Computed values

Calculations on the (100) surface of ullmannite-type NiSbSe (non-spin-polarized) with r2SCAN+rVV10 yield a workfunction of 4.78 eV.

Calculations on tetragonal ScPt8 [I4/mmm, No. 139] with r2SCAN+rVV10 yield a V/N of 15.3 A^3/atom.

With r2SCAN, we obtain for ZnGe3Nb2O9 [Cm] a crystallographic density D_x of 5.06 g/cm^3, a ΔE vs. competing phases of 143 meV/atom and an atomization energy per atom of 5.40 eV/atom.

Calculations on CaPd3V4O12 [Im-3] with r2SCAN yield a V/N of 10.1 A^3/atom. In the lab, CaPd3V4O12 (Im-3) shows a volume of 10.14 Å³/atom (300 K, diffraction).

Calculations on monoclinic Li4Mn3Ti5O16 [P2_1, No. 4] with r2SCAN+U yield a magnetization M of 0.00 μB/atom.

Calculations on Ca16HfGe15O48 [P-1] with r2SCANh yield a magnetization M of 0.00 μB/atom.

With r2SCAN, we obtain for NaTmW2O8 [P2/c] a V/N of 12.2 A^3/atom.

Calculations on the (119) surface of orthorhombic Hf3AlGe5 [Amm2, No. 38] with r2SCAN yield a surface energy of 1.41 J/m².

Calculations on orthorhombic Mg7Ga [Pmmn, No. 59] with r2SCAN yield a modulus of rigidity (G) of 15 GPa and an elastic modulus of 40 GPa.

With HSE06, we obtain for monoclinic ScAl7C32N16H32Br24 [C2, No. 5] a calculated E_g of 3.57 eV.

With r2SCAN, against HSE06's band edges, we obtain for an As-on-Si substitution in α-quartz silica [P3_221, No. 154] a position of the defect's donor level below E_CBM of 3.57 eV, an acceptor ionisation energy (E_A − E_V) of 4.51 eV and a distance of the deepest charge transition level from the closer band edge of 3.57 eV.

With r2SCAN, we obtain for the (110) surface of FeAl [P4/mmm] (remark: on (110), next to Al and Fe) a DFT-r2SCAN energy of side-by-side CH4 dissociation products of 0.18 eV.

With r2SCAN, we obtain for the (01-12) surface of trigonal TiV3C2As2 [P3m1, No. 156] a surface energy of 1.94 J/m².

With r2SCAN, initial state alone, we obtain for tetragonal Hf2TiN3 [I4/mmm, No. 139] (element: Hf) a mean initial-state Hf 4f7/2 core-level binding energy of 14.76 eV and a largest initial-state Hf 4f7/2 core-level shift between any two sites of 0.00 eV.

Calculations on monoclinic Tl3ScSe3 [P2_1/m, No. 11] with HSE06 yield a calculated E_g of 1.05 eV.

With r2SCAN, against HSE06's band edges, we obtain for a vanadium-on-Ge substitution in orthorhombic Ag2CdGeS4 [Pna2_1, No. 33] a position of the defect's donor level below E_CBM of 1.02 eV, an acceptor ionisation energy (E_A − E_V) of 1.61 eV and a distance of the deepest charge transition level from the closer band edge of 0.98 eV.

With r2SCAN, we obtain for tetragonal TiMnSb [P4/nmm, No. 129] a V/N of 18.5 A^3/atom.

Calculations on triclinic Ag18Bi5PdSe18 [P1, No. 1] with r2SCAN+rVV10 yield a magnetization M of 0.00 μB/atom.

Calculations on the (100) surface of tetragonal CALYO [I4mm, No. 107] with r2SCAN yield an ionization potential (IP) of 5.00 eV.

Calculations on tetragonal NdGaSb2 [I-42d, No. 122] with HSE06 yield a formation energy per atom of -0.78 eV/atom.

With r2SCAN+U, we obtain for the (110) surface of orthorhombic Ni5SnO4(BO3)2 [Pnma, No. 62] a surface energy of 1.20 J/m².

With r2SCAN, we obtain for Ag16PbMg7O32 [I-4] (no spin) a formation energy per atom of -0.81 eV/atom.

Calculations on rhombohedral CaNd3Pt8 [R3m, No. 160] with r2SCAN yield a crystallographic density D_x of 14.64 g/cm^3, a ΔE vs. competing phases of -1 meV/atom and a Fermi-level density of states of 0.46 per eV per atom.

With r2SCAN, we obtain for a C self-interstitial in orthorhombic V4C3 [Cmmm, No. 65] an E_bind (single C interstitial) of 0.84 eV, a volume occupied by a single inserted C atom of 3.7 Å^3 and a Δμ_tot of the cell upon incorporation of a single C atom of 0.00 μ_B.

With r2SCAN+rVV10, against HSE06's band edges, we obtain for H at an interstitial site in monoclinic Ag2In2Te3Se [C2, No. 5] a distance of the deepest charge transition level from the closer band edge of 0.11 eV, a position of the defect's donor level below E_CBM of 0.11 eV, an acceptor ionisation energy (E_A − E_V) of 0.84 eV and a formation energy of H_i⁺ at the VBM of 1.03 eV.

With r2SCAN+rVV10, we obtain for monoclinic Mg2Ag5Cd [C2/m, No. 12] a bulk elastic modulus of 89 GPa.

Calculations on tetragonal Sr3In2O6 [I4/mmm, No. 139] with HSE06 yield a calculated minimum direct energy gap of 3.22 eV, a calculated E_g (with SOC) of 2.26 eV, a crystallographic density D_x of 5.66 g/cm^3 and a ΔE vs. competing phases of 74 meV/atom.

Calculations on an As-on-Se substitution in monoclinic Cu2Al2Se3S [C2, No. 5] with the study of a defect (r2SCAN, along one configuration coordinate) yield an acceptor emission bandwidth at RT of 0.20 eV.

With r2SCAN+rVV10, we obtain for the (110) surface of Tl2ZnSnTe4 [I-42m] a surface energy of 0.31 J/m².

With r2SCAN, we obtain for BaHf7RuO16 [P1] a bulk elastic modulus of 179 GPa.

Calculations on the (010) surface of orthorhombic calcium ferrate(IV) [Pnma, No. 62] with r2SCAN yield a surface energy of 1.21 J/m².

With r2SCAN+rVV10, we obtain for the (010) surface of LiScSiO4 [Pnma] an ionization potential (IP) of 6.74 eV.